Calculations on CuTlSe<sub>2</sub> (space group I-42d) with r2SCAN meta-GGA yield a theoretical bandgap energy of 0.00 eV.
Calculations on C14 Nb<sub>2</sub>Co<sub>3</sub>Si with PBEsol+DMFT yield a theoretical bandgap energy of 0.00 eV.
Calculations on Mo (molybdenum) (space group Im-3m) with HSE06 hybrid DFT yield a theoretical bandgap energy of 0.00 eV. When Mo (Im-3m) is measured, the band gap is 0 eV (a metal, no gap).
Calculations on TiPtPdAu (space group I-4m2) with OFR2 yield a theoretical bandgap energy of 0.00 eV.
With DFT (PBEsol), we obtain for ScGaNb2O8 (space group P2) (1 + 1 superlattice) a theoretical bandgap energy of 3.03 eV.
Calculations on MnCrS<sub>4</sub> (space group P-6m2) (periodic 1/1 multilayer) with HSE06+D3(BJ) yield a theoretical bandgap energy of 0.00 eV.
Calculations on SrAuBi (space group P6<sub>3</sub>mc) with N12-SX yield a theoretical bandgap energy of 0.00 eV.
Calculations on BaPbTi2S6 (space group P4/mmm) (2 + 2 superlattice) with TM yield a theoretical bandgap energy of 0.00 eV.